DFT results

triclinic C12H10Cl2HgN2O4 [P-1, triclinic] was studied in r2SCAN+D3(BJ), where its V/N equals 11.0 Å³ per atom. Measurements on C12H10Cl2HgN2O4 (P-1) find a volume of 11.63 Å³/atom (298 K, diffraction).
orthorhombic Zr2TiNi2Si3 [Cmc2_1, orthorhombic] was studied in DFT (r2SCAN), where its V/N equals 14.9 Å³ per atom.
Within DFT (r2SCAN), hexagonal BaGe3O4 [P-62c, hexagonal] is found to have a V/N of 17.0 Å³ per atom.
Within PET-OMat-S (machine-learned potential), B2 CoFe (-0.8% [001] uniaxial strain) is found to have a V/N of 11.5 Å³ per atom. Measurements on unstrained CoFe (Pm-3m) find a volume of 11.66 Å³/atom (diffraction).
Within rVV10, NbW3Se7Te [P3m1] is found to have a V/N of 22.3 Å³ per atom.
PbSi5 [Fmm2] (at 2 GPa) was studied in DFT (r2SCAN), where its V/N equals 23.5 Å³ per atom.
Within MACE-MPA-0 (machine-learned potential), rhombohedral ordered Cd0.6Zn0.4Se0.6Te0.4 [R3m, rhombohedral] is found to have a V/N of 23.9 Å³ per atom.
tetragonal NbCo4Ti5 [P4/mmm, tetragonal] was studied in DFT (PBEsol), where its V/N equals 13.4 Å³ per atom.
Within DFT (r2SCAN), trigonal MgHg2F6 [P-31m, trigonal] is found to have a V/N of 13.9 Å³ per atom.
Within PET-MAD-S 1.6 (machine-learned potential), orthorhombic ordered Fr4Zr0.5Ti0.5Te4 [Amm2, orthorhombic] is found to have a V/N of 52.4 Å³ per atom.
Within MACE-MPA-0 (machine-learned potential), tetragonal PtNi2Si6 [I4/mmm, tetragonal] is found to have a V/N of 14.5 Å³ per atom.
Within vdW-DF-C09, orthorhombic Li3NbS2Se2 [Cmm2, orthorhombic] is found to have a V/N of 28.7 Å³ per atom.
Within SG4, Pt6AlIn [P4/mmm] (P4/mmm order with 33% unlike pairs) is found to have a V/N of 15.2 Å³ per atom.
orthorhombic Mn3Al5 [Cmmm, orthorhombic] was studied in DFT (PBEsol), where its V/N equals 13.4 Å³ per atom.
Within rev-vdW-DF2, trigonal In4Ga2Te3Se3 [P3m1, trigonal] ((0001) plane strained biaxially by +2.4%) is found to have a V/N of 32.0 Å³ per atom.
HfZrPdS6 [P1] (+1% biaxial strain in the (010) plane) was studied in HSE06+D3, where its V/N equals 21.1 Å³ per atom.
Ge3TeSSe4 [P3m1] was studied in rev-vdW-DF2, where its V/N equals 23.1 Å³ per atom.
Within DFT (r2SCAN), monoclinic BaMgAsO4F [C2/c, monoclinic] is found to have a V/N of 14.1 Å³ per atom.
Within GFN1-xTB (tight binding), Pb4SnSe3Te2 [I4mm] (-1% biaxial strain in the (001) plane) is found to have a V/N of 26.4 Å³ per atom.
Within LAK, Ti2Zr2O [P4/mmm] (-1.6% biaxial strain in the (110) plane) is found to have a V/N of 17.0 Å³ per atom.
Within hybrid DFT (HSE06), cubic Nb3W5 [Im-3m, cubic] is found to have a V/N of 16.4 Å³ per atom.
Within DFT (PBEsol), orthorhombic Pd3Zn [Imm2, orthorhombic] is found to have a V/N of 14.2 Å³ per atom.
Within PET-OMat-S (machine-learned potential), tetragonal Nb5Te4 [I4/m, tetragonal] (+3% [001] uniaxial strain) is found to have a V/N of 23.1 Å³ per atom. When unstrained Nb5Te4 (I4/m) is measured, the volume is 21.63 Å³/atom (diffraction).
Within PET-MAD-S 1.6+D3(BJ) (machine-learned potential), tetragonal LaAg2O4 [I4_1/a, tetragonal] ((001) plane strained biaxially by -1.5%) is found to have a V/N of 13.3 Å³ per atom.